{"compound": "WPt3In2", "space_group": "P4/mmm", "method": "PET-OMat-S (machine-learned potential)", "remark": "without LO-TO splitting", "ω_max(Γ) [cm-1]": 154}
{"compound": "GdTaSbO", "space_group": "P4/nmm, No. 129", "method": "SevenNet-l3i5 (machine-learned potential)", "remark": "without LO-TO splitting", "ω_max(Γ) [cm-1]": 393}
{"compound": "ordered MgSe0.5Te0.5", "space_group": "I-42d, No. 122", "method": "DFT (PBEsol)", "remark": "without LO-TO splitting", "ω_max(Γ) [cm-1]": 300}
{"compound": "SrPdAs", "space_group": "P6_3/mmc, No. 194", "method": "DFT (PBEsol)", "remark": "without LO-TO splitting", "ω_max(Γ) [cm-1]": 230}
{"compound": "CsNaPH", "space_group": "P3m1, No. 156", "system": "pressurized to 2 GPa", "method": "r2SCAN+D4", "remark": "without LO-TO splitting", "ω_max(Γ) [cm-1]": 2259}
{"compound": "CsCaTlF4", "space_group": "I4mm, No. 107", "method": "PET-MAD-S 1.6 (machine-learned potential)", "remark": "without LO-TO splitting", "ω_max(Γ) [cm-1]": 418}
{"compound": "PbB2SiO6", "space_group": "R-3, No. 148", "system": "in the PbB2GeO6 lattice", "method": "DFT (PBEsol)", "remark": "without LO-TO splitting", "ω_max(Γ) [cm-1]": 1183}
{"compound": "CaYIrRh3", "space_group": "R3m", "system": "+2.4% shear strain between [0001] and [1-100]", "method": "DFT (PBEsol)", "remark": "without LO-TO splitting", "ω_max(Γ) [cm-1]": 265}
{"compound": "ZnPt2In", "space_group": "Pmm2", "method": "DFT (r2SCAN)", "remark": "without LO-TO splitting", "ω_max(Γ) [cm-1]": 192}
{"compound": "Mg2BeTe3", "space_group": "Cc, No. 9", "method": "hybrid DFT (HSE06)", "remark": "without LO-TO splitting", "ω_max(Γ) [cm-1]": 434}
{"compound": "CdZn3Se2Te2", "space_group": "Pm, No. 6", "system": "(010) in-plane biaxial strain of -1.2%", "method": "DFT (PBEsol)", "remark": "without LO-TO splitting", "ω_max(Γ) [cm-1]": 218}
{"compound": "RbMgSbI6", "space_group": "P312", "system": "at 6 GPa", "method": "PET-OMAD-S (machine-learned potential)", "remark": "without LO-TO splitting", "ω_max(Γ) [cm-1]": 273}
{"compound": "RaSrF2", "space_group": "R-3m", "method": "hybrid DFT (HSE06)", "remark": "without LO-TO splitting", "ω_max(Γ) [cm-1]": 274}
{"compound": "CoCuSn8", "space_group": "C222, No. 21", "system": "in the CuPtSn8 lattice", "method": "DFT (PBEsol)", "remark": "without LO-TO splitting", "ω_max(Γ) [cm-1]": 183}
{"compound": "ordered In0.75Al0.25Bi", "space_group": "P-43m, No. 215", "method": "PET-OMat-S+D3(BJ) (machine-learned potential)", "remark": "without LO-TO splitting", "ω_max(Γ) [cm-1]": 258}
{"compound": "RaAl2Br6", "space_group": "R3, No. 146", "system": "in the RaGa2Br6 lattice", "method": "rVV10", "remark": "without LO-TO splitting", "ω_max(Γ) [cm-1]": 443}
{"compound": "rhombohedral nickel carbide", "system": "+1% [11-20] uniaxial strain", "method": "DFT (r2SCAN)", "remark": "without LO-TO splitting", "ω_max(Γ) [cm-1]": 687}
{"compound": "Tl2BiOF5", "space_group": "I4mm, No. 107", "method": "hybrid DFT (HSE06)", "remark": "without LO-TO splitting", "ω_max(Γ) [cm-1]": 688}
{"compound": "Ga4Al2N3P3", "space_group": "P3m1, No. 156", "method": "DFT (PBEsol)", "remark": "without LO-TO splitting", "ω_max(Γ) [cm-1]": 696}
{"compound": "Ni5Ag", "space_group": "P4/mmm", "method": "DFT (r2SCAN)", "remark": "without LO-TO splitting", "ω_max(Γ) [cm-1]": 286}
{"compound": "InGa3P3Sb", "space_group": "R3m, No. 160", "method": "DFT (PBEsol)", "remark": "without LO-TO splitting", "ω_max(Γ) [cm-1]": 358}
{"compound": "In2Al3P5", "space_group": "I-4m2", "method": "GFN1-xTB (tight binding)", "remark": "without LO-TO splitting", "ω_max(Γ) [cm-1]": 391}
{"compound": "HgInPSe", "space_group": "R3m, No. 160", "method": "DFT (r2SCAN)", "remark": "without LO-TO splitting", "ω_max(Γ) [cm-1]": 303}
{"compound": "silver tetrathiophosphate", "space_group": "Pmn2_1, No. 31", "system": "+1% biaxial strain parallel to (100), zero out-of-plane strain", "method": "DFT (r2SCAN)", "remark": "without LO-TO splitting", "ω_max(Γ) [cm-1]": 525}
{"compound": "pilsenite (Bi4Te3)", "method": "DFT (PBEsol)", "remark": "without LO-TO splitting", "ω_max(Γ) [cm-1]": 133, "experimental value": "Bi4Te3 (R-3m): highest zone-centre phonon = 132.2 cm⁻¹ (film, 50 nm, Raman)"}
{"compound": "YZrF6", "space_group": "Fm-3m", "system": "+1.5% uniaxial strain along [110]", "method": "PET-OMAD-S (machine-learned potential)", "remark": "without LO-TO splitting", "ω_max(Γ) [cm-1]": 572}
{"compound": "ZrIrCuIn", "space_group": "F-43m, No. 216", "method": "MACE-MPA-0 (machine-learned potential)", "remark": "without LO-TO splitting", "ω_max(Γ) [cm-1]": 166}
{"compound": "Al4PAs2Sb", "space_group": "I-4", "method": "DFT (PBEsol)", "remark": "without LO-TO splitting", "ω_max(Γ) [cm-1]": 390}
{"compound": "MgCd2Zn5Te8", "space_group": "P3m1, No. 156", "method": "DFT (r2SCAN)", "remark": "without LO-TO splitting", "ω_max(Γ) [cm-1]": 285}
{"compound": "c-sodium tetraselenophosphate", "method": "DFT (PBEsol)", "remark": "without LO-TO splitting", "ω_max(Γ) [cm-1]": 402}
{"compound": "TiNi5", "space_group": "Cmmm, No. 65", "system": "-1% [001] uniaxial strain", "method": "DFT (r2SCAN)", "remark": "without LO-TO splitting", "ω_max(Γ) [cm-1]": 284}
{"compound": "AuLiCuPSe4", "space_group": "I-4, No. 82", "system": "+1% [001] uniaxial strain", "method": "DFT (PBEsol)", "remark": "without LO-TO splitting", "ω_max(Γ) [cm-1]": 378}